First-principles data

LaYNb2O8 (space group C2); DFT (LDA); calculated direct gap Eg,dir: 3.651 eV
NaPt2S3 (space group R-3m); DFT-PBEsol; average volume per atom: 20.3 Å³ per atom
AuGa (space group Pnma, #62); DFT-PBE; average volume per atom: 18.6 Å³ per atom [measured: volume = 17.14 Å³/atom (diffraction)]
CaHfAg2Sn4 (space group P4/mmm, #123); DFT-PBE; average volume per atom: 23.4 Å³ per atom
Ti2N2S (space group Cmc21, #36), pressure: 2 GPa; DFT-PBE; calculated bandgap: 1.43 eV
yttrium orthoaluminate (space group R32, #155); DFT-PBEsol; average volume per atom: 11.3 Å³ per atom [measured: YAlO3 (P63/mmc): volume = 12.34 Å³/atom (diffraction)]
YV4Ag3O12 (space group C2/m, #12); PBE+U; average volume per atom: 11.1 Å³ per atom
marcasite-type ruthenium diphosphide; DFT-PBE (remark: doubtful); directional harmonic mean hole mass ⟨1/mh*⟩⁻¹: 0.258 m_0
PdIr3Ge2Si2 (space group Pm, #6); SevenNet-l3i5 (machine-learned potential); bulk modulus B: 153 GPa
PbFe2O4 (space group Cc, #9), +1.5% shear deformation between [010] and [001]; DFT-PBE; mean nearest-neighbor separation: 1.924 Å; min. O–1NN distance: 1.842 Å; maximum distance from O to its first-shell neighbors: 1.883 Å
ordered In0.5Al0.5Sb (space group P-4m2, #115), +0.8% strain applied along the [001] axis; DFT-PBEsol; lowest Γ-point phonon frequency excluding acoustic modes (imaginary reported as negative): 47.51 1/cm
silver gallium telluride (space group I-42d, #122); MACE-MPA-0 (machine-learned potential); average volume per atom: 31.8 Å³ per atom [measured: volume = 29.51 Å³/atom (diffraction)]
ordered Ge0.5Sn0.5O (space group P4mm, #99); PBE0@PBE; calculated bandgap: 1.96 eV
CuMg4As3 (space group P-6m2); vdW-DF-cx (remark: doubtful: it includes the strain energy of another functional's geometry); formation enthalpy: -0.23 eV per atom
ordered Cd0.25Zn0.75Se0.25Te0.75 (space group P4/mmm, #123); PET-OMat-S (machine-learned potential); average volume per atom: 24.3 Å³ per atom
ordered CsSrCl1.5Br1.5 (space group P-4m2, #115); DFT-PBE; formation enthalpy: -2.20 eV per atom
HfGeO4 (space group P-4m2); DFT-PBE; formation enthalpy: -2.35 eV per atom
SnZnSeTe (space group P3m1, #156); DFT-PBE; formation enthalpy: -0.31 eV per atom
cesium copper tribromide (space group C2221, #20); DFT-PBEsol; cell parameter a: 7.515 Å; lattice constant b: 12.60 Å; length of lattice vector c: 12.50 Å; mass density: 4.898 g/cm3; mean nearest-neighbor separation: 2.643 Å [measured: a = 7.666, b = 12.776, c = 12.653 Å (diffraction, on the paper's own axes)]
Ba2Bi2Se5 (space group P-3m1, #164); r²SCAN+rVV10; directional harmonic mean hole mass ⟨1/mh*⟩⁻¹: 0.506 m_0
LaRu4P12 (space group Im-3, #204), -0.5% strain applied along the [001] axis; PET-MAD-S 1.6 (machine-learned potential); average volume per atom: 15.5 Å³ per atom
Na3Ta2NbO9 (space group P-3m1, #164); DFT-PBE (remark: doubtful); directional harmonic mean hole mass ⟨1/mh*⟩⁻¹: 1.665 m_0
ZnCd2WN4 (space group Pc, #7), (001) in-plane biaxial strain of -0.75%; DFT-r2SCAN; directional harmonic mean hole mass ⟨1/mh*⟩⁻¹: 1.295 m_0; energy difference ΔE with respect to the unstrained lattice: 0.992 meV per atom; mean biaxial stress (tension positive): -1.397 GPa
V6SnSb (space group Pm-3, #200), (110) in-plane biaxial strain of +2%; DFT-PBE; mass density: 7.347 g/cm3; mean nearest-neighbor separation: 2.526 Å; min. V–1NN distance: 2.392 Å; maximum distance from V to its first-shell neighbors: 3.111 Å; strain perpendicular to the (110) plane: -2.057 %
delta′-niobium mononitride; DFT-PBEsol; average volume per atom: 10.5 Å³ per atom [measured: volume = 10.55 Å³/atom (diffraction)]
TaHfPt2Te8 (space group P2/m, #10); DFT-PBEsol; average volume per atom: 26.7 Å³ per atom
C15 ZrV2; MACE-MPA-0 (machine-learned potential); average volume per atom: 16.6 Å³ per atom [measured: volume = 17.23 Å³/atom (diffraction)]
ordered W0.5Mo0.5SSe (space group P3m1, #156), (0001) in-plane biaxial strain of -1%; HSE06@PBE; calculated bandgap: 0.86 eV [measured: W0.5Mo0.5SSe (alloy, P63/mmc): optical gap = 1.74 eV (nanostructure, UV-Vis absorbance)]
BiInSeTe2, sheet; WC (remark: doubtful); valence band maximum below the vacuum level: 5.47 eV
Pb2TiRuO6 (space group P4/mmm, #123); DFT (LDA) (remark: doubtful: it includes the strain energy of another functional's geometry); formation enthalpy: -1.98 eV per atom
ordered AgIn0.5Ga0.5O2 (space group P2/m, #10); DFT-PBEsol; aggregate shear-wave velocity VS: 2.314 km s⁻¹; Debye temperature (elastic): 328.4 K
silver niobium oxide (space group R-3, #148), constrained to the NaNbO3 lattice; HSE06@PBE; calculated direct gap Eg,dir: 4.244 eV [measured: unstrained AgNbO3 (Pbcm): band gap = 2.8 eV (polycrystal, UV-vis absorption)]